Simulation summary

In experiments on GaAs0.5P0.5 (alloy, F-43m), the band gap is 2.0 eV (300 K). We ran GGA-PBEsol on CuAu-ordered GaAs0.5P0.5 and found that its calculated VBM–CBM gap is 1.0 eV.

We ran r²SCAN on Pt2LiIn (P4/mmm) and found that its N(E) within ~0.2 eV of E_F is 0.289 states/eV per atom and its Fermi-surface average of v_F is 8.595 10⁵ m/s.

When Si3GeSn2 (Imm2) ((001)-plane biaxial strain: +2%) is calculated with r²SCAN, the distance from tin to the furthest atom in its first coordination sphere is 2.761 Å and the strain along the (001) plane normal is -1.592 %.

We ran PBE+D3 on ordered Ga0.75Al0.25P0.5As0.5 (Pmm2) (-1% uniaxial deformation along [001]) and found that its calculated smallest valence-to-conduction band gap at the same k-point is 1.101 eV.

In experiments on MgSiN2 (Pna21), the smallest direct gap is 6.35 eV (film, optical transmittance). We ran GGA-PBE on magnesium silicon nitride (P3m1) and found that its calculated smallest valence-to-conduction band gap at the same k-point is 1.483 eV.

We ran PET-OMAD-S (machine-learned potential) on layered perovskite LiLaTiO4 ((001)-plane biaxial strain: -1.5%) (remark: doubtful: it relaxed to a cell whose proportions differ from the given one's by over 8%) and found that its strain energy per atom is 4.507 meV atom⁻¹ and its average in-plane stress (tensile positive) is -3.943 GPa.

We ran GGA-PBE on LaTi2NbO7 (Cmcm) (in the unit cell of LaY2NbO7) (remark: doubtful) and found that its N(E) within ~0.4 eV of E_F is 0.505 states/eV per atom and its spin polarization near the Fermi level is 67.60 %.

As measured, TlSe (I4/mcm) has a formation enthalpy of -0.318 eV/atom (298 K). When tetragonal thallium monoselenide (I4/mcm) is calculated with GGA-PBE, the ΔE_f is -0.3 eV per atom.

We ran GGA-PBEsol on MnBiS2Cl (C2/m) ((001)-plane biaxial strain: +1%) and found that its total magnetic moment per atom is 1.0 μ_B/atom.

We ran GGA-PBE on Co2Pt2PdNi (C2/m) (at 6 GPa) and found that its calculated VBM–CBM gap is 0.0 eV.

When ordered Cd0.5Hg0.5S (F-43m) is calculated with GGA-PBE (remark: doubtful: it includes the strain energy of another functional's geometry), the energy relative to the R3m ordering is 0.010 meV atom⁻¹.

When Sc6GaN7 (Immm) (-0.5% biaxial strain in the (100) plane) is calculated with PET-MAD-S 1.6 (machine-learned potential), the average volume per atom is 11 Å^3/atom.

When LiMgPdSn-type VMnCoAl is calculated with SevenNet-0 (machine-learned potential), the lowest ω_opt(Γ) (< 0 if imaginary) is 109.2 cm⁻¹.

We ran GGA-PBEsol on WTiO4 (Imm2) (+3.6% biaxial strain in the (001) plane) and found that its distance from tungsten to the furthest atom in its first coordination sphere is 2.071 Å and its strain along the (001) plane normal is -7.251 %.

We ran GGA-PBEsol on Sr2TiVO6 (P4/mmm) and found that its total magnetic moment per atom is 0.1 μ_B/atom.

We ran GGA-PBEsol on ordered Mg0.5Zn0.5O (P3m1) (P3m1 configuration, 50% heteroatomic pairs) (remark: doubtful: it includes the strain energy of another functional's geometry) and found that its ΔE relative to the P3m1 ordered structure (33% unlike pairs) is -3.217 meV atom⁻¹.

We ran GFN1-xTB (tight binding) on Sn2SiGe3 (Cm) (+1.5% uniaxial deformation along [010]) and found that its strain energy per atom is 1.190 meV atom⁻¹ and its uniaxial normal stress (compression negative) is 0.873 GPa.

When TaSi4C3Ge2 (P3m1) (at 0.5 GPa) is calculated with rVV10, the N(E) within ~0.2 eV of E_F is 0.294 states/eV per atom.

Experimentally, HfSe2 (P-3m1) has a smallest direct gap of 2.02 eV (1T, reflectivity). When 1T-hafnium diselenide (P-3m1) is calculated with MS2, the calculated smallest valence-to-conduction band gap at the same k-point is 1.528 eV.

When ordered InP0.5Sb0.5 (P3m1) is calculated with GGA-PBE (remark: doubtful), the elastic tensor component C44 is 18.65 GPa, the Voigt-Reuss-Hill Poisson ratio ν_VRH is 0.291, the Vickers hardness predicted by an empirical model is 3.284 GPa, the polycrystalline longitudinal sound velocity is 3.810 km/s, the S-wave velocity of the polycrystalline material is 2.070 km/s and the elastic-constant Debye temperature T_D is 218.2 K.

As measured, CaTiO3 (orthorhombic perovskite, Pnma) has a smallest direct gap of 3.5 eV (Gamma-Gamma, approximate). When cubic calcium titanate (Pm-3m) is calculated with WC, the calculated smallest valence-to-conduction band gap at the same k-point is 2.333 eV.

We ran BLYP on SrHf7 (Pmm2) (+2.25% biaxial strain in the (001) plane, other dimensions held) and found that its N(E) within ~0.2 eV of E_F is 0.986 states/eV per atom, its strain energy per atom is 13.59 meV atom⁻¹ and its average in-plane stress (tensile positive) is 3.781 GPa.

When PbGeSi10 (Cm) is calculated with r²SCAN, the average volume per atom is 22 Å^3/atom.

When ordered Al0.5In0.5P0.5As0.5 (R3m) ((11-20)-plane biaxial strain: +0.8%) is calculated with GGA-PBE, the strain along the (11-20) plane normal is -0.481 %.

We ran HSE06@PBE on ruthenium tetroxide (C2/c) (+0.8% uniaxial deformation along [001]) and found that its calculated VBM–CBM gap is 3.7 eV.

We ran GGA-PBE on hafnium silicate (F-43m) (in the unit cell of GeSiO4) (remark: doubtful) and found that its mean nearest-neighbor separation is 1.578 Å.

We ran GGA-PBEsol on In3O4Cl (P4/mmm) and found that its ΔE_f is -1.3 eV per atom.

Experimentally, Sr2BN2I (P21/m) has a volume of 23.97 Å³/atom (diffraction). We ran PET-OMAD-S (machine-learned potential) on Sr2BN2I (R-3m) and found that its average volume per atom is 23 Å^3/atom.

When Zr4AlGe (P-6m2) is calculated with GGA-PBEsol, the ΔE_f is -0.5 eV per atom.

We ran MACE-MPA-0 (machine-learned potential) on ScBN2 (P4/mmm) and found that its lowest ω_opt(Γ) (< 0 if imaginary) is -755.4 cm⁻¹.

When Zr5Bi3As (P63/mcm) is calculated with MACE-MPA-0 (machine-learned potential), the elastic tensor component C44 is 64.67 GPa, the Voigt-Reuss-Hill Poisson ratio ν_VRH is 0.258, the polycrystalline longitudinal sound velocity is 4.511 km/s, the S-wave velocity of the polycrystalline material is 2.577 km/s and the elastic-constant Debye temperature T_D is 302.6 K.

We ran EAM (force field) on FePtNi2 (Pmma) and found that its G_VRH is 53.76 GPa, its Young's modulus (Voigt–Reuss–Hill average) is 146.9 GPa, its Voigt-Reuss-Hill Poisson ratio ν_VRH is 0.366, its polycrystalline longitudinal sound velocity is 4.400 km/s, its S-wave velocity of the polycrystalline material is 2.024 km/s and its elastic-constant Debye temperature T_D is 299.5 K.